Simulation summary

formula & space group & system & theory & remark & calculated band gap [eV] & measured \\
\hline
moschelite (mercury(I) iodide) & - & +0.75% uniaxial strain along [100] & HSE06@PBE & - & 2.18 & HgI (I4/mmm): band gap = 2.37 eV (at 300 K, by optical absorption, on a single crystal) \\
cubic perovskite barium titanium oxide & - & at 3 GPa & DFT-LDA & - & 1.70 & BaTiO3 (Pm-3m) at ambient pressure: band gap = 3.41 eV (thermal gap from high-temperature equilibrium conductivity (above 600 C), conductivity minimum vs PO2) \\
BaCaSn2O6 & P4/mmm & - & r2SCAN meta-GGA & - & 2.04 & - \\
tetragonal Sr2ScBiO6 (strontium scandium bismuth oxide) & P4/mmm, #123 & - & LAK & doubtful: the gap is so narrow that the bands may be crossed or inverted & 0.13 & - \\
rhombohedral Sb3AsSe3 & R3m, #160 & +2.4% uniaxial strain along [1-100] & HSE06 hybrid DFT & - & 1.37 & - \\
monoclinic Al2TaNbO8 (aluminum tantalum niobium oxide) & Cm, #8 & - & DFT (PBE) & - & 3.11 & - \\
Sr2PbHf3O9 & P4/mmm & at 4 GPa & HSE06 hybrid DFT & - & 4.37 & - \\
half-Heusler titanium cobalt antimonide & - & - & PBE0 & - & 2.17 & - \\
tetragonal In2PSb & P-4m2, #115 & +1.2% shear strain between [100] and [001] & PBE0 & - & 0.93 & - \\
monoclinic Ba2LaTaO6 (barium lanthanum tantalum oxide) & C2/m, #12 & - & HSE06@PBE & - & 5.36 & - \\
Ni6TiSi2 & P-6 & at 9 GPa & DFT (PBEsol) & - & 0.00 & - \\
tetragonal Al-In compound Al3In & I4/mmm, #139 & +2% biaxial strain in the (001) plane & DFT (PBEsol) & - & 0.00 & - \\
MnFe7 & Cmmm & - & RPBE & doubtful & 0.00 & - \\
monoclinic PtPdNi2Si4 (platinum palladium nickel silicide) & Pm, #6 & -1.2% biaxial strain in the (010) plane & r2SCAN meta-GGA & - & 0.00 & - \\
trigonal Sc2Ge2Te5 & P-3m1, #164 & - & DFT-LDA & - & 0.63 & - \\
tetragonal RbCdSb (rubidium cadmium antimonide) & P4/nmm, #129 & +1.2% biaxial strain in the (001) plane & PBE0 & - & 0.00 & - \\